- LiScS2 (R-3m): PW91 calculated band gap Eg 1.42 eV
- MoW2 (Immm): r²SCAN calculated band gap Eg 0.00 eV
- NaCl-type LaSe: PBE+D3(BJ) calculated band gap Eg 0.00 eV [measured: band gap 0 eV (NaCl type, a metal, no gap)]
- B2PSb (R3m), biaxially strained by +3% in the (0001) plane, cell otherwise fixed: GGA-PBEsol calculated band gap Eg 0.48 eV
- rocksalt SrSe, [001], [110] shear strain component = +6.75%: HSE06@PBE calculated band gap Eg 2.91 eV [measured: unstrained SrSe (Fm-3m): band gap 3.81 eV (single crystal, optical spectra)]
- antifluorite Na2O, uniaxially strained by -3% along [001], zero transverse strain: GW (G0W0 from PBE) calculated band gap Eg 3.81 eV
- SrMg2N2 (P-3m1), -1.6% uniaxial strain along [11-20]: HSE06@PBE calculated band gap Eg 3.00 eV
- ordered Sn0.5Ge0.25Si0.25 (P-4m2), uniaxially strained by +3% along [001], zero transverse strain: GGA-PBEsol calculated band gap Eg 0.00 eV
- ZrSiC2 (R3m), uniaxial [0001] strain of +2.25%: GW (G0W0 from PBEsol) calculated band gap Eg 1.31 eV
- B2AsSb (R3m), at p = 8 GPa: HSE06@PBE calculated band gap Eg 1.16 eV
- Ru2RhAl3 (P-3m1): GGA-PBEsol calculated band gap Eg 0.00 eV
- pyrite FeS2: GW (G0W0 from PBE) (remark: doubtful: the step to a band edge, which was taken from another method's bands, may not hold here) calculated band gap Eg 0.00 eV
- zinc-blende CdTe (F-43m), -1.5% biaxial strain in the (110) plane, other dimensions held: HSE calculated band gap Eg 1.40 eV [measured: unstrained CdTe (F-43m): band gap 1.45 eV (bulk)]
- GaAl2N3 (P3m1), under biaxial strain of -2% in the (0001) plane: HSE calculated band gap Eg 4.16 eV [measured: GaAl2N3 (alloy, P63mc): band gap 4.87 eV (film, optical transmittance and reflectance)]
- 2H-SiC (P63mc), under biaxial strain of -2.25% in the (10-10) plane: HSE06@PBE calculated band gap Eg 3.13 eV [measured: unstrained SiC (2H, P63mc): band gap 3.2 eV]
- TiRu (R-3m): optB88-vdW calculated band gap Eg 0.00 eV [measured: TiRu (B2, Pm-3m): band gap 0 eV (a metal, no gap)]